{"formula": "PuO(AsO4)", "sg": "C2/c", "xc": "HSE06", "theoretical band gap [eV]": 2.9}
{"formula": "Li2CaZrF8", "sg": "I-4", "xc": "HSE06", "theoretical band gap [eV]": 8.6}
{"formula": "gold gallium germanide (AuGaGe)", "sg": "P6_3mc", "xc": "HSE06", "theoretical band gap [eV]": 0.0}
{"formula": "Cs2Np2(PO4)F7", "sg": "P2_1/c", "xc": "HSE06", "theoretical band gap [eV]": 3.5}
{"formula": "ZnGaON", "sg": "Pca2_1", "xc": "HSE06", "theoretical band gap [eV]": 2.7}
{"formula": "rubidium lithium plutonium selenide (Rb2Li2PuSe4)", "sg": "C2/m", "xc": "HSE06", "theoretical band gap [eV]": 1.4}
{"formula": "Al2TiBr8", "sg": "C2/c", "xc": "HSE06", "theoretical band gap [eV]": 3.0}
{"formula": "silver protactinium chloride (Ag3PaCl8)", "sg": "C222", "xc": "r2SCAN+rVV10", "theoretical band gap [eV]": 1.3}
{"formula": "sodium praseodymium holmium selenide (Na2PrHoSe4)", "sg": "P2/m", "xc": "HSE06", "remark": "4f levels left out", "theoretical band gap [eV]": 2.5}
{"formula": "Sr-Rh compound SrRh2", "sg": "P6_3/mmc", "xc": "HSE06", "theoretical band gap [eV]": 0.0, "experiment": "SrRh2 (Fd-3m): band gap 0 eV (a metal, no gap)"}
{"formula": "barium zirconium selenide (Ba3Zr2Se7)", "sg": "I4/mmm", "xc": "HSE06", "theoretical band gap [eV]": 0.7}
{"formula": "radium tantalum oxide (RaTa6O16)", "sg": "Amm2", "xc": "HSE06", "theoretical band gap [eV]": 3.7}
{"formula": "orthorhombic triiron boride", "xc": "r2SCAN", "theoretical band gap [eV]": 0.0}
{"formula": "potassium bismuth copper sulfide (KBi2CuS4)", "sg": "Cmc2_1", "xc": "HSE06", "theoretical band gap [eV]": 1.5}
{"formula": "Zr6CN", "sg": "P-31c", "xc": "r2SCAN", "theoretical band gap [eV]": 0.0}
{"formula": "Ag7SbSe6", "sg": "R3", "xc": "HSE06", "theoretical band gap [eV]": 0.0}
{"formula": "iodyl disulfate", "sg": "Pna2_1", "xc": "HSE06", "theoretical band gap [eV]": 4.4}
{"formula": "C13H24OS2", "sg": "P2_1", "xc": "HSE06", "theoretical band gap [eV]": 5.7}
{"formula": "RbPu3F10", "sg": "Fm-3m", "xc": "r2SCAN", "theoretical band gap [eV]": 0.7}
{"formula": "Ag2HPO4", "sg": "P3112", "xc": "GW (G0W0 from r2SCAN)", "theoretical band gap [eV]": 3.5}
{"formula": "C8H9F8N4NiSb", "sg": "P4/nmm", "xc": "HSE06", "theoretical band gap [eV]": 3.7}
{"formula": "Ca4BiPO", "sg": "I4mm", "xc": "GW (G0W0 from r2SCAN)", "theoretical band gap [eV]": 2.3}
{"formula": "calcium magnesium zinc oxide (CaMg14ZnO16)", "sg": "Pmmm", "xc": "HSE06", "theoretical band gap [eV]": 5.3}
{"formula": "Cd2(SeO4)(OH)2", "sg": "C2/c", "xc": "r2SCAN", "theoretical band gap [eV]": 2.7}
{"formula": "La-Ru-Zn compound La3Ru2Zn4", "sg": "C2/m", "xc": "r2SCAN", "theoretical band gap [eV]": 0.0}
{"formula": "mercury aluminum chloride (HgAlCl4)", "sg": "P-1", "xc": "HSE06", "theoretical band gap [eV]": 3.8}
{"formula": "barium platinum titanium oxide (Ba6PtTi5O18)", "sg": "P3m1", "xc": "HSE06", "theoretical band gap [eV]": 3.5}
{"formula": "Dion–Jacobson RbNdTa2O7", "sg": "P4/mmm", "xc": "HSE06", "remark": "4f levels left out", "theoretical band gap [eV]": 3.7, "experiment": "RbNdTa2O7 (phase not stated): band gap 4.54 eV (powder)"}
{"formula": "defect chalcopyrite manganese gallium selenide", "xc": "HSE06", "theoretical band gap [eV]": 2.7, "experiment": "band gap 2.5 eV (single crystal, 298 K, optical absorption edge)"}
{"formula": "CsKTl2Br4", "sg": "P2/m", "xc": "HSE06", "theoretical band gap [eV]": 3.8}
{"formula": "magnesium mercury cadmium sulfide (MgHg2CdS4)", "sg": "I-42m", "xc": "HSE06", "theoretical band gap [eV]": 1.7}
{"formula": "Pb(O2)Br2", "sg": "C2/m", "xc": "HSE06", "theoretical band gap [eV]": 3.6}